First-principles data

As1 H1 Li4 [I41/a, No. 88] (-0.75% uniaxial strain along [001]) was studied in r²SCAN+D3(BJ)-ATM (remark: without LO-TO splitting), where its maximum zone-center phonon frequency (no LO-TO splitting) equals 964 cm-1. Within PET-OMat-S (machine-learned potential), Cr1 N2 Ta1 [Pmm2, No. 25] (remark: without LO-TO splitting) is found to have a maximum zone-center phonon frequency (no LO-TO splitting) of 651 cm-1. Within PBE, Al2O3 [R-3] (-4.5% biaxial strain in the (0001) plane) (remark: without LO-TO splitting) is found to have a maximum zone-center phonon frequency (no LO-TO splitting) of 784 cm-1. Experiment gives unstrained Al2O3 (corundum, R-3c) a highest zone-centre phonon of 751 cm⁻¹ (ceramic, Raman backscattering). Within LDA, Al3 In1 N4 [Pm-3m, No. 221] (-3% uniaxial strain along [110]) (remark: without LO-TO splitting) is found to have a maximum zone-center phonon frequency (no LO-TO splitting) of 810 cm-1. Ca3 F8 Zn1 [Cmmm, No. 65] was studied in PBE (remark: without LO-TO splitting), where its maximum zone-center phonon frequency (no LO-TO splitting) equals 393 cm-1. Within PET-OMAD-S+D3(BJ) (machine-learned potential), K1 Mg1 N2 Sc1 [P-4m2, No. 115] (+2.4% uniaxial strain along [001]) (remark: without LO-TO splitting) is found to have a maximum zone-center phonon frequency (no LO-TO splitting) of 525 cm-1. Within PET-OMat-S (machine-learned potential), Al1 As2 Ga2 P1 [Imm2, No. 44] (remark: without LO-TO splitting) is found to have a maximum zone-center phonon frequency (no LO-TO splitting) of 403 cm-1. Within GFN1-xTB (tight binding), Ge1 Si1 [P63mc, No. 186] (-3% biaxial strain in the (11-20) plane) (remark: without LO-TO splitting) is found to have a maximum zone-center phonon frequency (no LO-TO splitting) of 457 cm-1. Measurements on Si0.5Ge0.5 (diamond-type random alloy, Fd-3m) find a highest zone-centre phonon of 490 cm⁻¹ (film, 300 K, Raman scattering). Nb1 Pd1 Si5 W2 [Cm, No. 8] was studied in PET-OMat-S (machine-learned potential) (remark: without LO-TO splitting), where its maximum zone-center phonon frequency (no LO-TO splitting) equals 401 cm-1. Mg4 O8 Si1 Sn1 [F-43m, No. 216] (-1.5% biaxial strain in the (001) plane) was studied in PBE (remark: without LO-TO splitting), where its maximum zone-center phonon frequency (no LO-TO splitting) equals 772 cm-1. hexagonal close-packed Pb was studied in PBEsol (remark: without LO-TO splitting), where its maximum zone-center phonon frequency (no LO-TO splitting) equals 75 cm-1. S2 Se2 Sn1 Ti1 [P3m1, No. 156] (+1% biaxial strain in the (0001) plane) was studied in r²SCAN+rVV10 (remark: without LO-TO splitting), where its maximum zone-center phonon frequency (no LO-TO splitting) equals 340 cm-1.